DFT results

Task: estimate the hybrid DFT (HSE06) result for MgB2S4 [I4/m].
Answer: formation energy -0.69 eV per atom

Task: estimate the DFT (r2SCAN) result for double perovskite Ba2UZnO6 (+4.5% biaxial strain parallel to (001), zero out-of-plane strain) (remark: without LO-TO splitting).
Answer: highest zone-center phonon frequency 689 cm⁻¹
As measured, unstrained Ba2UZnO6 (Fm-3m) has a highest zone-centre phonon of 762 cm⁻¹ (powder, Raman).

Q: What does hybrid DFT (HSE06) give for MgSc2N [P63/mmc] (+1.5% biaxial strain in the (0001) plane)?
A: The calculated band gap is 0.00 eV.

Q: What does r²SCAN+rVV10 give for Mg2CdGeS4 [Cm] (+3% biaxial strain in the (001) plane)?
A: The calculated smallest direct gap is 1.202 eV.